As1 La1 O4 (space group #141) by MACE-MPA-0+D3(BJ) (machine-learned potential) => cell volume per atom 15.1 Å3/atom
Al2 Ga4 P1 Sb5 (space group #156) by DFT-LDA => cell volume per atom 26.5 Å3/atom
Ag1 La1 Y1 Zn1 (space group #216) by DFT-LDA => cell volume per atom 23.4 Å3/atom
In1 Ti2 (space group #194) by DFT (PBEsol) => cell volume per atom 17.9 Å3/atom
CaMgInZn2 (space group F222) by rMS-RPBEl => cell volume per atom 22.7 Å3/atom
Hg1 Mn3 Te4 (space group #1), +1.5% uniaxial strain along [010] by PET-OMat-S (machine-learned potential) => cell volume per atom 33.3 Å3/atom
BaCa4Cd (space group P4/mmm), -3% biaxial strain in the (001) plane by PET-OMAD-S (machine-learned potential) => cell volume per atom 37.4 Å3/atom
Ta2CSi (space group Pmn21) by vdW-DF3-opt2 => cell volume per atom 14.1 Å3/atom
chalcopyrite CuInS2 (space group I-42d) by HSE12s => cell volume per atom 21.6 Å3/atom [measured: volume = 21.20 Å³/atom (diffraction)]
Pb3 Se1 Sn1 Te3 (space group #123), +3% biaxial strain in the (001) plane by GFN1-xTB (tight binding) => cell volume per atom 29.7 Å3/atom
Ca1 Ge2 Sr1 (space group #38) by DFT (r2SCAN) => cell volume per atom 26.8 Å3/atom
Au1 In1 Mg2 (space group #65) by DFT (PBEsol) => cell volume per atom 19.5 Å3/atom
Ga5 Rh1 Zr3 (space group #189) by DFT (r2SCAN) => cell volume per atom 17.2 Å3/atom
Cd3 Mg1 Te4 (space group #38) by vdW-DF2 => cell volume per atom 38.5 Å3/atom
ThSi2-type YSi₂ (space group #141), +0.5% biaxial strain in the (001) plane by r²SCAN-L => cell volume per atom 19.1 Å3/atom [measured: unstrained YSi2 (P6/mmm): volume = 17.53 Å³/atom (diffraction)]
Ga2 Mg1 Nb1 (space group #123) by DFT (r2SCAN) => cell volume per atom 16.4 Å3/atom
Cu1 Mg1 Zn2 (space group #65) by BEEF-vdW => cell volume per atom 15.6 Å3/atom
Bi3AlO (space group Pm-3m) by hybrid DFT (HSE06) => cell volume per atom 23.6 Å3/atom
As1 Ge1 Ni2 Y1 (space group #42) by hybrid DFT (HSE06) => cell volume per atom 15.8 Å3/atom
S2 Se4 Sn2 Zr1 (space group #164) by r²SCAN+rVV10 => cell volume per atom 24.9 Å3/atom
Nb1 P2 V1 (space group #26) by hybrid DFT (HSE06) => cell volume per atom 14.5 Å3/atom
Sc3Ag2Zn (space group P4/mmm) by DFT-LDA => cell volume per atom 18.0 Å3/atom
Ba1 Ca1 S2 (space group #166), +1.6% biaxial strain in the (0001) plane by PET-MAD-S 1.6 (machine-learned potential) => cell volume per atom 28.4 Å3/atom
Al2 Co5 In1 (space group #139) by DFT (r2SCAN) => cell volume per atom 12.4 Å3/atom